{"compound": "PbCd₄S₅", "space_group": "No. 12", "method": "GGA-PBEsol", "hole effective mass (harmonic mean over directions) [mₑ]": 0.456}
{"compound": "Lu2InGaO6", "space_group": "P-6m2", "method": "GGA-PBE", "electron effective mass [mₑ]": 0.32}
{"compound": "GaP", "method": "GFN1-xTB (tight binding)", "volume [A^3/atom]": 22.5, "experimental value": "volume 20.24 Å³/atom (diffraction)"}
{"compound": "ordered ZnTe₀.₅S₀.₅", "space_group": "No. 115", "method": "DFT-LDA", "calculated minimum direct energy gap [eV]": 0.690}
{"compound": "rutile TiO2", "space_group": "P42/mnm", "system": "+1% biaxial strain in the (001) plane, other dimensions held", "method": "GGA-PBEsol", "strain-induced change in total energy [meV per atom]": 2.847, "average of the two in-plane principal stresses (tension taken as positive) [GPa]": 4.450}
{"compound": "BeAl", "space_group": "No. 187", "system": "at 4 GPa", "method": "DFT-LDA", "change in cell volume [%]": -3.695}
{"compound": "ordered Cd₀.₂Zn₀.₈Se", "space_group": "No. 160", "system": "-1.5% biaxial strain in the (0001) plane", "method": "WC", "calculated E_gap [eV]": 0.91, "experimental value": "Cd0.2Zn0.8Se (alloy, zincblende, F-43m): band gap 2.37 eV (film, 300 K, spectroscopic ellipsometry)"}
{"compound": "Li₄Mn₃O₆", "space_group": "No. 1", "method": "PBE+U", "cell parameter a [Å]": 6.692, "unit cell dimension b [Å]": 6.710, "c-axis length [Å]": 7.610}
{"compound": "B2 AlRh", "space_group": "Pm-3m", "method": "optB88-vdW", "volume [A^3/atom]": 13.5}
{"compound": "Fe₃NiB₂", "space_group": "No. 42", "system": "+1.12% shear strain between [001] and [100]", "method": "DFT-LDA", "total magnetic moment per atom [μB per atom]": 1.05}
{"compound": "ordered InP₀.₄As₀.₆", "space_group": "No. 160", "method": "GFN1-xTB (tight binding)", "remark": "without LO-TO splitting", "highest-frequency Γ mode without LO–TO splitting [cm-1]": 343}
{"compound": "PbGe", "space_group": "No. 216", "system": "on the lattice of SnGe", "method": "GGA-PBE", "remark": "without LO-TO splitting", "highest-frequency Γ mode without LO–TO splitting [cm-1]": 197}
{"compound": "WZ AlAs", "method": "HSE", "calculated E_gap [eV]": 2.41, "experimental value": "AlAs (F-43m): band gap 2.15 eV (300 K)"}
{"compound": "Mg2CdGe3O6", "space_group": "Cm", "system": "at 9 GPa", "method": "GGA-PBEsol", "volume [A^3/atom]": 11.9}
{"compound": "SnGeSiO6", "space_group": "P2", "method": "GGA-PBEsol", "formation energy per atom [eV per atom]": -1.71}
{"compound": "Ga₂InAl₂N₅", "space_group": "No. 160", "method": "MACE-MPA-0+D3(BJ) (machine-learned potential)", "compression modulus [GPa]": 225}
{"compound": "ScBiO3", "space_group": "P63/mmc", "method": "GGA-PBEsol", "crystallographic density Dx [g/cc]": 6.664, "average nearest-neighbor distance [Å]": 2.226, "cell parameter a [Å]": 3.686, "c-axis length [Å]": 12.79, "avg. NN distance at the Bi site (5 neighbors) [Å]": 2.216}
{"compound": "PtCuAsS₂", "space_group": "No. 36", "method": "r²SCAN+SOC", "remark": "doubtful", "density of states N(E) averaged over approximately EF ± 0.2 eV [states/eV per atom]": 0.059}
{"compound": "ordered In₀.₅Ga₀.₅S", "space_group": "No. 160", "method": "PBE+D3(BJ)", "c13 [GPa]": 11.67, "c33 [GPa]": 37.20, "c44 [GPa]": 11.78, "Poisson's ratio (Hill)": 0.241}
{"compound": "ordered ZnS₀.₅Se₀.₅", "space_group": "No. 160", "method": "r²SCAN", "crystallographic density Dx [g/cc]": 4.756, "average nearest-neighbor distance [Å]": 2.362, "cell parameter a [Å]": 3.906, "c-axis length [Å]": 19.16, "minimum distance from Zn to any other atom [Å]": 2.329}
{"compound": "ordered Sn₀.₇₅Si₀.₂₅O₂", "space_group": "No. 65", "system": "at 20 GPa", "method": "AM05", "calculated E_gap [eV]": 1.96}
{"compound": "Cd2CoReO6", "space_group": "P21/c", "method": "PBE+U", "cell parameter a [Å]": 5.466, "unit cell dimension b [Å]": 5.518, "c-axis length [Å]": 9.557, "angle β between the conventional lattice vectors a and c [degrees]": 124.8}
{"compound": "YPtSb", "space_group": "F-43m", "method": "SevenNet-l3i5+D3(BJ) (machine-learned potential)", "GH [GPa]": 40.44, "VRH-averaged elastic modulus E [GPa]": 107.8, "c11 [GPa]": 158.8, "c12 [GPa]": 82.15, "c44 [GPa]": 41.89, "Poisson's ratio (Hill)": 0.333}
{"compound": "PtFe", "space_group": "Pm-3m", "system": "on the lattice of CoFe", "method": "RPBE", "density of states N(E) averaged over approximately EF ± 0.2 eV [states/eV per atom]": 1.254, "mean Fermi velocity ⟨vF⟩ [10⁵ m/s]": 3.491, "spin polarization around the Fermi energy [%]": -63.15, "largest local spin magnetic moment μ_spin [μ_B]": 2.647, "experimental value": "unstrained PtFe (chemically ordered): ordered moment 2.8 μB (for Fe, neutron diffraction)"}
{"compound": "IrNiSi2", "space_group": "Pmn21", "system": "+1.5% shear strain between [100] and [001]", "method": "r²SCAN", "calculated E_gap [eV]": 0.00}
{"compound": "CoRu", "space_group": "R-3m", "method": "r²SCAN+rVV10", "remark": "not the ground state", "density of states N(E) averaged over approximately EF ± 0.2 eV [states/eV per atom]": 1.249, "mean Fermi velocity ⟨vF⟩ [10⁵ m/s]": 4.095, "spin polarization around the Fermi energy [%]": -9.48, "largest local spin magnetic moment μ_spin [μ_B]": 1.848}
{"compound": "TaVO5", "space_group": "Pmc21", "method": "LAK", "calculated minimum direct energy gap [eV]": 2.147}
{"compound": "PbMgS₂", "space_group": "No. 160", "system": "at 3 GPa", "method": "GGA-PBEsol", "electron effective mass [mₑ]": 0.51}
{"compound": "HfSSe", "system": "ultrathin sheet", "method": "GGA-PBEsol", "electron affinity χ [eV]": 5.22}
{"compound": "zinc blende Si₀.₅Sn₀.₅", "method": "rev-vdW-DF2", "volume [A^3/atom]": 28.1}
{"compound": "Ga₅AlN₆", "space_group": "No. 8", "method": "PET-OMat-S (machine-learned potential)", "formation energy per atom [eV per atom]": -0.67}
{"compound": "In₂GaAlO₆", "space_group": "No. 8", "method": "PBE+D3", "remark": "doubtful: it includes the strain energy of another functional's geometry", "formation energy per atom [eV per atom]": -1.88}